Task: estimate the rVV10 result for Pt3SSe2Te3 (space group P3m1) (+3% uniaxial strain along [1-100]) (remark: doubtful).
Answer: electronic DOS in a window of about ±0.2 eV centered on the Fermi energy 0.357 states/eV per atom

Q: What does N12 give for Ge3Si3C2 (space group Pmm2, orthorhombic) (P = 6 GPa)?
A: The electronic DOS in a window of about ±0.2 eV centered on the Fermi energy is 0.071 states/eV per atom.

Task: estimate the HSE06 hybrid DFT result for InNbO2 (space group R-3m, rhombohedral).
Answer: electronic DOS in a window of about ±0.2 eV centered on the Fermi energy 0.363 states/eV per atom and average Fermi velocity 5.865 10⁵ m/s

Q: What does DFT-LDA give for Mo3W2Al (space group P4/mmm)?
A: The electronic DOS in a window of about ±0.2 eV centered on the Fermi energy is 0.973 states/eV per atom.

Q: What does DFT (PBEsol) give for WTa2B2 (space group P4/mbm, tetragonal)?
A: The electronic DOS in a window of about ±0.2 eV centered on the Fermi energy is 0.222 states/eV per atom, the Hill-averaged shear modulus G_H is 222.6 GPa, the E_VRH is 538.1 GPa, the c11 is 623.7 GPa, the c12 is 132.1 GPa and the c13 is 179.2 GPa.

Q: What does HSE06 hybrid DFT give for Sc2GeTe (space group P63/mmc) (+3.6% uniaxial strain along [11-20])?
A: The electronic DOS in a window of about ±0.2 eV centered on the Fermi energy is 0.113 states/eV per atom, the strain energy is 9.136 meV per atom and the applied uniaxial stress (σ > 0 for tension) is 3.499 GPa.

Q: What does DFT-LDA give for GaAlNAs (space group P2221) (+1% biaxial strain in the (010) plane) (remark: doubtful: the average over energy may be far from the value at the Fermi level itself, and can even change the other way)?
A: The electronic DOS in a window of about ±0.2 eV centered on the Fermi energy is 0.170 states/eV per atom.

Task: estimate the r2SCAN meta-GGA result for V4WSc (space group F-43m, cubic) (remark: doubtful: the average over energy may be far from the value at the Fermi level itself, and can even change the other way).
Answer: electronic DOS in a window of about ±0.2 eV centered on the Fermi energy 1.897 states/eV per atom

Task: estimate the rev-vdW-DF2 result for TaNbRu3 (space group Cmcm).
Answer: electronic DOS in a window of about ±0.2 eV centered on the Fermi energy 0.671 states/eV per atom

Q: What does HSE06 hybrid DFT give for Al3ZnTi3Si2 (space group P-62m, hexagonal)?
A: The electronic DOS in a window of about ±0.2 eV centered on the Fermi energy is 0.506 states/eV per atom.

Q: What does DFT (PBEsol) give for W3Al (space group Pm-3n)?
A: The electronic DOS in a window of about ±0.2 eV centered on the Fermi energy is 0.413 states/eV per atom, the Hill-averaged shear modulus G_H is 151.3 GPa, the E_VRH is 382.5 GPa, the c11 is 544.2 GPa, the c12 is 132.8 GPa and the c44 is 123.0 GPa.

Q: What does DFT (PBEsol) give for FeMn2Ti3 (space group P4/mmm, tetragonal) (under biaxial strain of +3% in the (001) plane, other dimensions fixed)?
A: The electronic DOS in a window of about ±0.2 eV centered on the Fermi energy is 0.817 states/eV per atom, the spin polarization P close to the Fermi level is -50.02 %, the maximum local spin moment is 0.925 μ_B, the strain energy is 30.07 meV per atom and the mean in-plane stress (negative in compression) is 11.98 GPa.

Task: estimate the DFT (PBEsol) result for W2C (ditungsten carbide) (space group I4/mcm, tetragonal).
Answer: electronic DOS in a window of about ±0.2 eV centered on the Fermi energy 0.552 states/eV per atom

Task: estimate the DFT-LDA result for GePb3C3Sn (space group Pmm2, orthorhombic).
Answer: electronic DOS in a window of about ±0.2 eV centered on the Fermi energy 0.180 states/eV per atom

Q: What does r2SCAN meta-GGA give for inverse Heusler GaCoFe2?
A: The electronic DOS in a window of about ±0.2 eV centered on the Fermi energy is 0.744 states/eV per atom, the average Fermi velocity is 3.633 10⁵ m/s, the spin polarization P close to the Fermi level is -53.68 % and the maximum local spin moment is 2.785 μ_B.

Q: What does DFT-LDA give for Ga4V2Zr (space group I4/mmm, tetragonal)?
A: The electronic DOS in a window of about ±0.2 eV centered on the Fermi energy is 0.335 states/eV per atom.

Q: What does HSE06 hybrid DFT give for WV4C5 (space group P-6m2)?
A: The electronic DOS in a window of about ±0.2 eV centered on the Fermi energy is 0.648 states/eV per atom.

Task: estimate the r2SCAN+rVV10 result for WCrV (space group I4mm, tetragonal).
Answer: electronic DOS in a window of about ±0.2 eV centered on the Fermi energy 0.454 states/eV per atom and average Fermi velocity 6.135 10⁵ m/s

Task: estimate the WC result for NbAu3 (space group P4/mmm).
Answer: electronic DOS in a window of about ±0.2 eV centered on the Fermi energy 0.570 states/eV per atom and average Fermi velocity 6.018 10⁵ m/s

Q: What does HSE06 hybrid DFT give for rock-salt zirconium nitride (uniaxial ε_[111] = +3%, ε_⊥ = 0)?
A: The electronic DOS in a window of about ±0.2 eV centered on the Fermi energy is 0.292 states/eV per atom and the average Fermi velocity is 11.31 10⁵ m/s.

Q: What does SCAN+rVV10 give for Hf4N (space group Pm-3m, cubic)?
A: The electronic DOS in a window of about ±0.2 eV centered on the Fermi energy is 0.815 states/eV per atom.

Task: estimate the DFT-LDA result for NiIrZrMg (space group F-43m, cubic).
Answer: electronic DOS in a window of about ±0.2 eV centered on the Fermi energy 0.575 states/eV per atom and average Fermi velocity 5.041 10⁵ m/s

Q: What does HSE06+D3(BJ) give for SnNb2Se6 (space group P-3m1, trigonal)?
A: The electronic DOS in a window of about ±0.2 eV centered on the Fermi energy is 0.400 states/eV per atom, the Hill-averaged shear modulus G_H is 34.99 GPa, the E_VRH is 85.78 GPa, the c11 is 145.8 GPa, the c12 is 38.54 GPa and the c13 is 18.15 GPa.

Task: estimate the TM result for NiB (nickel monoboride) (space group Pnma, orthorhombic).
Answer: electronic DOS in a window of about ±0.2 eV centered on the Fermi energy 0.396 states/eV per atom

Task: estimate the DFT (PBEsol) result for ZnCaCN (space group P4/nmm, tetragonal).
Answer: electronic DOS in a window of about ±0.2 eV centered on the Fermi energy 0.229 states/eV per atom

Task: estimate the HSE06 hybrid DFT result for InLaZn2Si (space group I4mm, tetragonal) (same cell size and shape as Mg2LaInSi).
Answer: electronic DOS in a window of about ±0.2 eV centered on the Fermi energy 0.483 states/eV per atom

Q: What does mBEEF give for L12 Fe3Ge?
A: The electronic DOS in a window of about ±0.2 eV centered on the Fermi energy is 0.480 states/eV per atom, the average Fermi velocity is 4.636 10⁵ m/s, the spin polarization P close to the Fermi level is 8.39 % and the maximum local spin moment is 2.598 μ_B.
Experimentally, it has an ordered moment of 2.2 μB (for Fe, magnetization and Mossbauer spectroscopy).

Q: What does WC+SOC give for Au2AgLa (space group I4/mmm, tetragonal)?
A: The electronic DOS in a window of about ±0.2 eV centered on the Fermi energy is 0.436 states/eV per atom and the average Fermi velocity is 6.180 10⁵ m/s.

Q: What does r2SCAN meta-GGA give for ZnGa (space group R-3m)?
A: The electronic DOS in a window of about ±0.2 eV centered on the Fermi energy is 0.249 states/eV per atom, the average Fermi velocity is 16.03 10⁵ m/s, the ħω_p (directional average) is 10.74 eV, the in-plane Drude plasma frequency is 11.71 eV, the bare c-axis plasma frequency ω_p,c is 8.463 eV and the bulk resistivity × MFP, directional mean is 7.258 10⁻¹⁶ Ω m².

Q: What does DFT (PBEsol) give for ZrTaSi (space group Fmmm, orthorhombic) (remark: doubtful: it relaxed to a cell whose proportions differ from the given one's by over 8%)?
A: The electronic DOS in a window of about ±0.2 eV centered on the Fermi energy is 0.536 states/eV per atom, the Hill-averaged shear modulus G_H is 118.7 GPa, the E_VRH is 290.9 GPa, the ħω_p (directional average) is 3.996 eV, the bulk resistivity × MFP, directional mean is 14.13 10⁻¹⁶ Ω m² and the Poisson's ratio (Hill) is 0.225.

Task: estimate the DFT-LDA result for Al2InNAs2 (space group Cm, monoclinic) (P = 8 GPa).
Answer: electronic DOS in a window of about ±0.2 eV centered on the Fermi energy 0.087 states/eV per atom

Task: estimate the DFT (PBEsol) result for ScAuC2 (space group Amm2).
Answer: electronic DOS in a window of about ±0.2 eV centered on the Fermi energy 0.360 states/eV per atom, average Fermi velocity 4.018 10⁵ m/s, ħω_p (directional average) 3.699 eV and bulk resistivity × MFP, directional mean 16.91 10⁻¹⁶ Ω m²